Computed values

Ni2AgCu3 [P4/mmm] | PBEsol+DMFT | theoretical bandgap energy 0.00 eV
AgGaSe3Zn [Cm, no. 8], +0.5% [010] uniaxial strain | DFT-HSE06 | theoretical bandgap energy 1.06 eV
Hg3Pb2SeTe4 [I4mm, no. 107] | DFT-HSE06 | theoretical bandgap energy 0.00 eV
As3In5P2 [I-4m2, no. 119], (110) biaxial strain, ε = +0.8% | DFT-HSE06 | theoretical bandgap energy 0.68 eV [experimental value: As3In5P2 (alloy, F-43m): band gap 0.79 eV (film, 77 K, photoluminescence)]
AlGa4P5 [R3m, no. 160], +2.4% (0001) biaxial strain, out-of-plane dimension fixed | DFT-r2SCAN | theoretical bandgap energy 1.70 eV
Ca4CdSn2 [R-3m, no. 166], under 8 GPa | DFT-r2SCAN | theoretical bandgap energy 0.00 eV
AuOTeY [Cmme, no. 67], in the unit cell of YAuOSe | mBJ | theoretical bandgap energy 0.60 eV
O8Sr3Ta2 [R-3m, no. 166], +1% [1-100] uniaxial strain | DFT-r2SCAN | theoretical bandgap energy 4.83 eV
InTeTl [C2/m, no. 12] | DFT-r2SCAN | theoretical bandgap energy 0.00 eV
Ga3Ge2NiSc3 [P-62m, no. 189] | HSE12s | theoretical bandgap energy 0.00 eV
F6FeNb [Fm-3m, no. 225], non-spin-polarized | vdW-DF2 | theoretical bandgap energy 0.00 eV
Tl3AgH4 [Imm2], on the lattice of Cs3AgH4 | N12-SX | theoretical bandgap energy 1.46 eV
tetragonal cesium superoxide, +2.4% (001) biaxial strain, out-of-plane dimension fixed | WC | theoretical bandgap energy 0.00 eV
C7H10N2O2 [P-1, no. 2], under 4 GPa | HSE06+D3(BJ) | theoretical bandgap energy 5.62 eV
PPb [P-3m1, no. 164] | DFT (LDA) | theoretical bandgap energy 0.00 eV
Cs3O4RbRh [Cm, no. 8], [010]–[100] shear strain: +3.6% | DFT-PBEsol | theoretical bandgap energy 0.29 eV